Calculated properties

1. LiCrO₂ (lithium chromium oxide) (C2/m): hybrid DFT (HSE06) largest atomic spin magnetic moment 2.845 Bohr magnetons; vs experimental value: LiCrO2 (R-3m): ordered moment = 2.68 μB (for Cr, neutron diffraction)
2. HfTiBr5Cl3 (P1), +3% biaxial strain in the (001) plane: PBE+D3(BJ) average volume per atom 30.3 Å3/atom
3. GaAl₂P₃ (I4̄m2): GFN1-xTB (tight binding) average volume per atom 21.8 Å3/atom
4. BaSrRuO₄ (I4mm): SevenNet-0 (machine-learned potential) Hill-averaged shear modulus G_H 37.85 GPa, Young's modulus (Voigt–Reuss–Hill average) 100.7 GPa, c11 132.7 GPa, c12 72.42 GPa, c13 79.29 GPa, c33 176.0 GPa
5. ilmenite-type magnesium metastannate (R3̄): GW (G0W0@PBEsol) calculated minimum direct band gap 4.747 eV
6. TiTaCN (R3m): DFT-PBE mass per unit volume 10.06 g cm⁻³, mean nearest-neighbour distance 2.170 angstrom, unit-cell parameter a 3.094 angstrom, lattice parameter c 15.22 angstrom, average distance from the Ta site to its 6 nearest neighbors 2.204 angstrom
7. Pd₆GeBi (R3̄m), under biaxial strain of +1.5% in the (0001) plane: DFT (r2SCAN) average volume per atom 16.5 Å3/atom
8. ordered AlSb₀.₅As₀.₅ (P4̄m2): DFT-PBE c13 41.43 GPa, c33 88.37 GPa, c44 42.25 GPa, ν_H 0.254, empirical Vickers hardness estimate 5.065 GPa, speed of sound (longitudinal, polycrystalline) 5.114 km/s
9. NbWO₄ (Cmmm), under biaxial strain of -2.4% in the (100) plane: DFT (LDA) electronic DOS in a window of about ±0.2 eV centered on the Fermi energy 0.443 states/eV per atom, ΔE vs. the undeformed cell 31.33 meV per atom, average of the two in-plane principal stresses (tension taken as positive) -19.41 GPa
10. hexagonal iron telluride: DFT-PBEsol electronic DOS in a window of about ±0.2 eV centered on the Fermi energy 1.039 states/eV per atom, spin polarisation in the vicinity of the Fermi level -37.27 %, largest atomic spin magnetic moment 2.109 Bohr magnetons; vs experimental value: FeTe (P4/nmm): ordered moment = 2 μB (for Fe, approximate value, slight excess Fe, neutron diffraction)
11. ordered Ta₀.₅Nb₀.₅N (Imm2): DFT-PBEsol average volume per atom 10.6 Å3/atom
12. MnFePt₆ (P4/mmm): RPBE average volume per atom 15.4 Å3/atom
13. WS₂ (tungsten disulfide), two-dimensional crystal, biaxial strain ε_∥ = +1.5%: DFT (r2SCAN) calculated VBM–CBM gap 1.50 eV
14. InAlAsSb (Pm): DFT-PBE formation energy from the elements -0.21 eV atom⁻¹
15. BeBr₂ (beryllium bromide) (Ibam), -2.4% uniaxial strain parallel to [001]: DFT (LDA) ΔE vs. the undeformed cell 2.499 meV per atom, σ_uniaxial (tensile > 0) -1.242 GPa
16. HfZr2VN4 (P4mm): LAK electronic DOS in a window of about ±0.2 eV centered on the Fermi energy 0.279 states/eV per atom, spin polarisation in the vicinity of the Fermi level 17.87 %, largest atomic spin magnetic moment 2.161 Bohr magnetons
17. WMoN2 (Pmm2), +0.5% biaxial strain in the (010) plane: DFT-PBE average volume per atom 10.3 Å3/atom
18. InAl₃P₂As₂ (Fmm2): DFT-PBEsol mass per unit volume 3.715 g cm⁻³, mean nearest-neighbour distance 2.421 angstrom, unit-cell parameter a 8.009 angstrom, cell parameter along the b axis 8.031 angstrom, lattice parameter c 22.66 angstrom
19. NaReO₄ (sodium perrhenate) (I4₁/amd): r2SCAN+rVV10 average volume per atom 15.8 Å3/atom
20. HfNb₅N₆ (P6̄m2), with the lattice vectors of HfZr₅N₆: rSCAN electronic DOS in a window of about ±0.4 eV centered on the Fermi energy 0.321 states/eV per atom
21. InS (indium monosulfide) (P6₃/mmc), at a pressure of 1.5 GPa: LDA (VWN) electronic DOS in a window of about ±0.2 eV centered on the Fermi energy 0.471 states/eV per atom, mean carrier speed at the Fermi energy 5.744 10⁵ m/s
22. NaLaHfSnO6 (I-4): PBE0@PBE calculated minimum direct band gap 6.974 eV
23. BaSrHf₂O₆ (P4/mmm), +2% uniaxial strain parallel to [110]: DFT-PBE (remark: doubtful: the cells may differ in a second way, such as a distortion that only some of them made, so their differences needn't come from the stated change) unit-cell parameter a 5.945 angstrom, lattice parameter c 4.172 angstrom, mass per unit volume 7.637 g cm⁻³, mean nearest-neighbour distance 2.241 angstrom, shortest Sr–neighbor distance in the first coordination shell 2.783 angstrom, longest Sr–neighbour distance in the first coordination sphere 3.122 angstrom
24. Zr₂CAl MAX phase (P6₃/mmc): DFT (r2SCAN) calculated VBM–CBM gap 0.00 eV